DFT results

PBE gives ordered In₀.₅Al₀.₅P (space group P3m1, no. 156) ((0001) in-plane biaxial strain of -4.5%, no out-of-plane cell relaxation) a hole eff. mass (directional harmonic avg.) of 0.319 m_e, an E_strained − E_unstrained of 56.34 meV atom⁻¹ and a mean in-plane stress (negative in compression) of -9.331 GPa.
SevenNet-0 (machine-learned potential) gives NbVCN (space group P3m1) a ΔH_f of -0.6 eV per atom.
B3LYP gives cubic aluminium phosphide (+2% biaxial strain parallel to (001)) a calculated band gap of 2.8 eV. In experiments on unstrained AlP (F-43m), the band gap is 2.45 eV (300 K).
LDA predicts that zinc-blende aluminum arsenide has a cell volume per atom of 22 Å³/atom. When it is measured, the volume is 22.67 Å³/atom (diffraction).
r2SCAN gives In (space group I4/mmm) (+2% uniaxial strain along [100]) a calculated band gap of 0.0 eV. In the lab, unstrained In (I4/mmm) shows a band gap of 0 eV (a metal, no gap).
rev-vdW-DF2 gives ZrSiC₂ (space group R3m, no. 160) a hole eff. mass (directional harmonic avg.) of 0.750 m_e.
PET-OMat-S (machine-learned potential) predicts that sphalerite zinc(II) selenide (+1% [001] uniaxial strain) has a cell volume per atom of 24 Å³/atom. Experiment gives unstrained ZnSe (F-43m) a volume of 22.55 Å³/atom (diffraction).
GLLB-SC predicts that antifluorite lithium selenide ((001) in-plane biaxial strain of +1.5%, no out-of-plane cell relaxation) (remark: doubtful) has a conduction-band effective mass of 0.40 m_e.